Computed values

According to DFT (PBEsol), AgCuPt2 (space group #166) has a density of 16.06 g/cm³ and a states at Fermi level of 0.40 per eV per atom.
At the r2SCAN meta-GGA level, CrVO4-type InPO4 (space group Cmcm) shows a density of 4.78 g/cm³ and a cohesive energy of 5.11 eV/atom. In the lab, it shows a density of 4.91 g/cm³ (orthorhombic, calculated from lattice parameters).
According to r2SCAN+rVV10, BeNaF3 (space group #2) has a density of 2.54 g/cm³, an energy above competing phases of -11 meV/atom and a cohesive energy of 4.90 eV/atom.
According to r2SCAN meta-GGA, YOSe (space group #129) has a volume of 18.6 Å³ per atom.
According to r2SCAN meta-GGA, MgB4 (space group Pnma) (remark: without LO-TO splitting) has a highest zone-center phonon frequency of 1130 cm⁻¹.
At the phonons alone in r2SCAN, at 300 K level, Hf2GeTe2 (space group #166) shows a mean free path of electrons at 300 K in r2SCAN of 13.7 nm.
At the r2SCAN meta-GGA level, 2H-InCuO2 shows a formation energy of -1.33 eV per atom.
At the r2SCAN+rVV10 level, AlAgCs2F6 (space group #166) shows a net magnetic moment of 0.00 μB per atom.
According to r2SCAN with independent particles and HSE06's gap, ZrZn3SrN4 (space group #84) has an electronic permittivity by independent particles of 6.20, a Abbe number of 12.9, a spread of the onset of absorption between polarisations of 0.15 eV, a limiting solar efficiency of a film 500 nm thick of 4.7 % and an absorption coefficient at 589 nm of 0.00 per μm.
At the r2SCAN meta-GGA level, Si2N3H (space group #36) shows a net magnetic moment of 0.00 μB per atom.
According to anisotropic Eliashberg theory in PBEsol, Mg3Ga (space group Pm-3m) has a superconducting temperature by anisotropic Eliashberg theory of 0.8 K.
According to r2SCAN meta-GGA, BeOs3Y2 (space group #166) has a width of the hyperbolic range of photon energy of 0.00 eV, a chroma C* of 5, a lightness L* of 82, a redness a* of 3, a yellowness b* of 4 and a least plasma energy over polarisations of 3.54 eV.
According to r2SCAN meta-GGA, AlZnAsSe (space group #25) has a density of 4.48 g/cm³, an energy above competing phases of 40 meV/atom and a cohesive energy of 3.31 eV/atom.
According to r2SCAN meta-GGA, LiGe (space group #141) has a density of 4.17 g/cm³, an energy above competing phases of 114 meV/atom, a cohesive energy of 2.92 eV/atom and a states at Fermi level of 0.26 per eV per atom. As measured, LiGe (I41/a) has a density of 3.75 g/cm³.
At the DFT (PBEsol) level, Al2RhLi (space group #225) shows a net magnetic moment of 0.00 μB per atom.
According to r2SCAN+rVV10, SbI3 (space group Cc) has a formation energy of -0.33 eV per atom. In the lab, SbI3 (R-3) shows a formation enthalpy of -100.4 kJ/mol (298 K).